Computed values

[PBE+D3(BJ)] AsF5 (I4/m), (001) in-plane biaxial strain of -0.8%: lattice parameter c = 3.858 Å, mass per unit volume = 3.481 g/cm³, mean nearest-neighbour (NN) spacing = 1.761 Å, minimum distance from As to its nearest neighbors = 1.728 Å, longest As bond length in the first coordination shell = 1.929 Å, strain perpendicular to the (001) plane = 0.052 %
[PBE] Sr2NbPbO6 (P4/mmm), at 12 GPa: DOS at EF = 0.063 states/eV per atom
[PBE] LiMo3Se6 (P-3m1), on the lattice of LiTi3Se6: N(E) within ~0.2 eV of EF = 0.709 states/eV per atom
[PBEsol] Zr3Si3N8 (R3): hole effective mass (harmonic mean over directions) = 1.494 m_e
[r2SCAN+rVV10] Sn7Si (P-43m): atomic volume = 32.8 Å³ per atom
[r2SCAN] K4ZnP2 (C222_1), (001) biaxial strain, ε∥ = +4.5%, ε⊥ = 0: mean nearest-neighbour (NN) spacing = 2.907 Å, minimum distance from Zn to its nearest neighbors = 2.203 Å, longest Zn bond length in the first coordination shell = 2.203 Å
[PET-OMAD-S (machine-learned potential)] Ag2PbSnTe4 (I-4), +0.8% biaxial strain in the (001) plane: atomic volume = 35.9 Å³ per atom
[MACE-MPA-0 (machine-learned potential)] ordered W0.125Mo0.875N (P3m1): single-crystal elastic constant C44 = 198.8 GPa, Poisson's ratio (Voigt–Reuss–Hill average) = 0.275, longitudinal sound velocity vl (polycrystalline) = 7.912 km/s, polycrystalline shear wave velocity = 4.411 km/s, Debye temperature from elastic constants = 680.0 K
[PBEsol] InGaPAs (Pm), (100) in-plane biaxial strain of +3%: a-axis lattice constant = 7.003 Å, b-axis length = 4.188 Å, lattice parameter c = 7.295 Å, mass per unit volume = 4.820 g/cm³, mean nearest-neighbour (NN) spacing = 2.474 Å, minimum distance from In to its nearest neighbors = 2.559 Å
[rev-vdW-DF2] Ga4O (P-43m), on the lattice of Ga4N: calculated band-gap energy = 0.00 eV
[PBEsol] BaSnF4 (R-3m): mass per unit volume = 5.163 g/cm³, mean nearest-neighbour (NN) spacing = 2.527 Å, a-axis lattice constant = 4.253 Å, lattice parameter c = 20.45 Å, mean distance d_avg of the 8 nearest atoms from the Ba site = 2.640 Å; vs experimental value: BaSnF4 (tetragonal, P4/nmm): density 5.15 g/cm³ (X-ray density)
[PBEsol] wurtzite InN (P6_3mc), uniaxial [1-100] strain of -0.75%: strain-induced change in total energy = 0.436 meV per atom, uniaxial tensile stress (negative in compression) = -1.085 GPa
[HSE06@PBE] ordered Cd0.5Zn0.5Te (P-4m2), uniaxial ε_[100] = -1.5%, ε⊥ = 0: calculated band-gap energy = 1.70 eV
[r2SCAN] Ta4GeC3 (P-43m): ΔEf = 0.01 eV/atom
[PBEsol] GaAl2 (P-3m1) (remark: without LO-TO splitting): top zone-centre optical mode = 272 cm^-1
[PET-MAD-S 1.6 (machine-learned potential)] ordered Hf0.2Zr0.8N (I4/m), uniaxial ε_[001] = -1.5%, ε⊥ = 0: strain-induced change in total energy = 4.405 meV per atom, uniaxial tensile stress (negative in compression) = -7.982 GPa
[r2SCAN] Sr2HgB2O6 (R-3m): atomic volume = 13.2 Å³ per atom
[PBE] TiSiO4 (F-43m), at 5 GPa: a-axis lattice constant = 7.842 Å, mass per unit volume = 1.928 g/cm³, mean nearest-neighbour (NN) spacing = 1.640 Å, mean distance d_avg of the 4 nearest atoms from the Ti site = 1.784 Å
[HSE06] Ge2Sc2S5, two-dimensional structure: E_vac − E_CBM = 4.83 eV
[Tersoff (force field)] ordered Si0.5Ge0.5 (Amm2), (100) in-plane biaxial strain of +1.2% (remark: without LO-TO splitting): top zone-centre optical mode = 483 cm^-1; vs experimental value: Si0.5Ge0.5 (diamond-type random alloy, Fd-3m): highest zone-centre phonon 490 cm⁻¹ (film, 300 K, Raman scattering)
[PBE] VTi2GeSi5 (I4mm), constrained to the VW2GeSi5 lattice: mean nearest-neighbour (NN) spacing = 2.588 Å, mean distance d_avg of the 10 nearest atoms from the Ti site = 2.652 Å
[LDA] 1T-NiTe2, (0001) biaxial strain, ε∥ = +2%, ε⊥ = 0: N(E) within ~0.2 eV of EF = 0.536 states/eV per atom, mean Fermi velocity ⟨vF⟩ = 5.861 10⁵ m/s, strain-induced change in total energy = 10.25 meV per atom, average in-plane stress (tensile positive) = 3.540 GPa
[r2SCAN] Hf3S5Se, sheet, +1.5% biaxial strain in its plane: VBM depth below vacuum = 6.70 eV
[rev-vdW-DF2] H (Cmmm), +0.75% shear, axes [010] and [100]: strain-induced change in total energy = 0.018 meV per atom, tangential stress = 0.011 GPa
[WC] Cs2AuBiBr6 (P4/mmm): GH = 9.36 GPa, Young's modulus (Voigt–Reuss–Hill average) = 25.13 GPa, single-crystal elastic constant C11 = 62.89 GPa, single-crystal elastic constant C12 = 11.85 GPa, single-crystal elastic constant C13 = 12.41 GPa, single-crystal elastic constant C33 = 43.41 GPa
[PBE] Pd5CdAs (P4/mmm), uniaxial [001] strain of -0.75%: atomic volume = 16.6 Å³ per atom
[HSE06] SnPtS4 (P2/m), constrained to the TiPtS4 lattice: calculated smallest direct gap = 2.350 eV
[PBEsol] ordered Hg0.5Zn0.5Te (R3m), +3% shear, axes [1-100] and [0001]: strain-induced change in total energy = 1.383 meV per atom, tangential stress = 0.476 GPa
[r2SCAN] MgZn5O6 (Cm), uniaxial [100] strain of -1%: calculated band-gap energy = 1.62 eV
[LAK] HfZr3S8 (P-4m2) (remark: doubtful: it includes the strain energy of another functional's geometry): ΔEf = -1.57 eV/atom
[r2SCAN] GeSi2O6 (C2), (001) in-plane biaxial strain of +3% (remark: doubtful): hole effective mass (harmonic mean over directions) = 3.266 m_e
[PBE] HfZr2TiO8 (Pm), (010) in-plane biaxial strain of -1.5%: a-axis lattice constant = 5.326 Å, b-axis length = 3.492 Å, lattice parameter c = 7.517 Å, mass per unit volume = 6.575 g/cm³, mean nearest-neighbour (NN) spacing = 2.024 Å, minimum distance from Zr to its nearest neighbors = 2.057 Å